Calculated properties

We ran AM05 on Fe3Mn3HfSiGe5 (P2, No. 3) (+1.6% biaxial strain in (100), no Poisson relaxation) and found that its electronic density of states near the Fermi level (within about 0.4 eV) is 0.716 states/eV per atom, its spin polarization near the Fermi level is -22.87 % and its largest on-site spin moment is 1.863 Bohr magnetons.
We ran r2SCAN meta-GGA on AlBNSb (P3m1) (remark: doubtful: it includes the strain energy of another functional's geometry) and found that its formation enthalpy is 0.21 eV/atom.
We ran GGA-PBE on CsNaI2 (P-3m1) and found that its formation enthalpy is -1.47 eV/atom.
When Ta2NbN3 (P-6) is calculated with GGA-PBEsol, the a-axis lattice constant is 5.187 angstrom, the cell length c is 2.896 angstrom, the ρ_calc is 12.22 g/cm3, the mean nearest-neighbour distance is 2.074 angstrom, the min. Ta–1NN distance is 2.033 angstrom and the maximum first-shell bond length around tantalum is 2.150 angstrom.
When titanium(III) nitride (TiN) (Fm-3m, No. 225) (using the ZrN cell parameters) is calculated with GGA-PBE, the D(EF) is 0.610 states/eV per atom and the average Fermi velocity is 5.313 10⁵ m/s.
Experiment gives unstrained ZnK3H5 (I4/mcm) a volume of 17.83 Å³/atom (diffraction). We ran GGA-PBEsol on ZnK3H5 (I4/mcm, No. 140) (+0.75% (001) biaxial strain) and found that its volume per atom is 16.7 Å³ per atom.
When lonsdaleite (C) (P63/mmc) (-1.5% biaxial strain in the (10-10) plane) is calculated with AIREBO (force field), the elastic strain energy is 11.23 meV per atom and the half-trace of the in-plane stress tensor (compression negative) is -22.12 GPa.
In the lab, unstrained Cu2O (Pn-3m) shows a hole mass of 0.56 m_e. When cuprite red copper oxide (+2.4% (001) biaxial strain) is calculated with PBEsol+D3(BJ), the orientationally averaged effective hole mass (harmonic average) is 0.397 mₑ, the elastic strain energy is -0.070 meV per atom and the half-trace of the in-plane stress tensor (compression negative) is 0.061 GPa.
We ran r2SCAN meta-GGA on SiGe (P-6m2) and found that its a-axis lattice constant is 3.906 angstrom, its cell length c is 6.452 angstrom, its ρ_calc is 3.924 g/cm3, its mean nearest-neighbour distance is 2.380 angstrom, its min. Si–1NN distance is 2.365 angstrom and its maximum first-shell bond length around silicon is 2.396 angstrom.
Measurements on HfSiO4 (amorphous) find a band gap of 6.0 eV. When HfSiO4 (I41/amd) is calculated with LAK, the theoretical electronic band gap is 5.99 eV.
When W2SSe3 (P3m1, No. 156) (uniaxial strain ∥ [1-100]: -1.5%, transverse dimensions constant) is calculated with GFN1-xTB (tight binding) (remark: doubtful), the orientationally averaged effective hole mass (harmonic average) is 0.802 mₑ.
We ran GGA-PBE on MoHfTi2C4 (P2/m, No. 10) (under uniaxial strain of +2.4% in the [001] direction) and found that its a-axis lattice constant is 5.381 angstrom, its unit cell dimension b is 3.109 angstrom, its cell length c is 5.546 angstrom, its ρ_calc is 7.949 g/cm3, its mean nearest-neighbour distance is 2.197 angstrom and its min. Mo–1NN distance is 2.210 angstrom.
When WMoS3Te (P3m1) is calculated with PBE+D3(BJ), the volume per atom is 18.9 Å³ per atom.
We ran LDA (VWN) on 6H-CdI2 (P3m1) and found that its energy difference ΔE with respect to the R-3m phase is 0.00 meV per atom.
When Al3PAs2 (I-4m2, No. 119) is calculated with PET-OMAD-S (machine-learned potential) (remark: without LO-TO splitting), the highest-frequency Γ mode without LO–TO splitting is 419 1/cm.
We ran PBE+U on CrNi3Na3O8 (R-3m, No. 166) and found that its largest on-site spin moment is 2.120 Bohr magnetons.